Computed values

We ran r²SCAN+rVV10 on the beryllium scandium telluride BeSc₂Te₄ (space group #227) and found that its volume is 27.6 Å³/atom.
We ran DFT (r2SCAN) on a (100) slab of uranium zirconium carbide UZr₃C₄ (space group #139) (remark: on (100), with the saddle 0.10 eV below the gas) and found that its barrier to splitting gaseous NH3 in r2SCAN is 0.00 eV.
When NaPt4Si3 (space group P4/mmm) is calculated with DFT (r2SCAN), the shear modulus is 52 GPa and the Young's modulus is 140 GPa.
When the sodium strontium niobium oxide Na₃Sr₂NbO₆ (space group #70) is calculated with a learned potential, harmonic, on a structure that the potential relaxed and DFT didn't, the lowest optical phonon at Γ (negative if imaginary) by a learned potential is 75 cm⁻¹, the highest phonon at Γ without the LO shift by a learned potential is 654 cm⁻¹, the lowest phonon among the waves that double the cell (negative if imaginary) by a learned potential is 39 cm⁻¹, the most imaginary phonon (negative, or 0 if there is none) by a learned potential is 0 cm⁻¹, the top of the phonon spectrum by a learned potential is 659 cm⁻¹ and the mean phonon frequency by a learned potential is 290 cm⁻¹.
When CoIr₄ intermetallic (space group #194) is calculated with DFT (r2SCAN), the magnetic moment is 0.43 μB/atom.
We ran r²SCAN+rVV10 on the lithium thallium indium selenide LiTlIn₂Se₄ (space group #166) and found that its volume is 23.9 Å³/atom.
When the zirconium nitride ZrN (space group #166) is calculated with DFT (r2SCAN), the bulk modulus is 259 GPa. As measured, ZrN (Fm-3m) has a bulk modulus of 248 GPa.
We ran DFT (r2SCAN) on a (010) slab of niobium gallium silicide NbGaSi (space group #63) and found that its adsorption energy of whole H2 in r2SCAN is -0.14 eV.
When the silver gallium vanadium oxide AgGaV₂O₇ (space group #5) is calculated with hybrid DFT (HSE06), the theoretical least direct gap is 3.45 eV, the density is 4.67 g/cm³ and the energy above competing phases is 11 meV/atom.
We ran r²SCAN+rVV10 on ilmenite-type MgGeO₃ (space group #148) and found that its volume is 9.6 Å³/atom. Experiment gives MgGeO3 (R-3) a volume of 9.67 Å³/atom (diffraction).
We ran hybrid DFT (HSE06) on MgCoS2 (space group I-42d) and found that its theoretical band gap is 3.25 eV.
We ran DFT (r2SCAN) on MoSi₂P₄ (space group #160) and found that its volume is 19.1 Å³/atom.
When KYTe2 (space group R-3m) is calculated with r²SCAN+rVV10, the bulk modulus is 32 GPa.
We ran r²SCAN+rVV10 on the cesium rhodium telluride CsRh₄₈Te₈ (space group #10) and found that its bulk modulus is 50 GPa.
When the scandium hafnium oxide Sc₄Hf₃O₁₂ (space group #1) is calculated with DFT (r2SCAN), the bulk modulus is 203 GPa.
We ran r²SCAN+rVV10 on Si₂As₂O₇ (space group #2) and found that its exfoliation energy is 13.8 meV/Å².
When double perovskite Ba₂YReO₆ is calculated with DFT (r2SCAN) (remark: the magnetic order is undecided), the largest atomic moment is 0.92 μB, the magnetisation is 0.16 T, the size of the spin polarisation at Fermi level is 100 % and the lead of parallel spins over the best other order is 2 meV per magnetic atom. In the lab, Ba2YReO6 (Fm-3m) shows an ordered moment of 0.47 μB (powder, for Re, 6 K, elastic neutron scattering).
We ran DFT (r2SCAN) on A15 Zr₃Au (space group #223) and found that its volume is 20.9 Å³/atom. Experimentally, Zr3Au (Pm-3n) has a volume of 20.64 Å³/atom (diffraction).
When the mercury molybdenum telluride HgMo₂Te₄ (space group #164) is calculated with HSEsol, the formation energy is -0.29 eV/atom.
When the barium cobalt nitride BaCo₃N₂ (space group #164) is calculated with DFT (r2SCAN), the density is 5.32 g/cm³, the energy above competing phases is 208 meV/atom, the cohesive energy is 4.43 eV/atom and the states at Fermi level is 0.63 per eV per atom.
We ran r²SCAN+rVV10 on Rb₂Sr₂Ca₅ intermetallic (space group #129) (remark: the magnetic order is undecided) and found that its magnetic moment is 0.06 μB/atom.
We ran DFT-PBEsol on Cu15BeB16PSe31 (space group P1) and found that its magnetic moment is 0.00 μB/atom.
We ran DFT (r2SCAN) on CoNi3Si4 (space group R3) and found that its density is 6.61 g/cm³, its energy above competing phases is 63 meV/atom, its cohesive energy is 5.08 eV/atom and its states at Fermi level is 0.22 per eV per atom.
When the (0001) surface of Li12Ag36Po5Te2 (space group P-3) is calculated with DFT (r2SCAN), the surface energy is 0.16 J/m2.